Calculations on D03 Fe3Ga [Fm-3m] with DFT (r2SCAN) yield a V/N of 12.2 Å^3/atom. Measurements on Fe3Ga (Pm-3m) find a volume of 12.45 Å³/atom (diffraction).

With PET-OMat-S (machine-learned potential), we obtain for orthorhombic LaYRhCu [Amm2] a V/N of 22.9 Å^3/atom.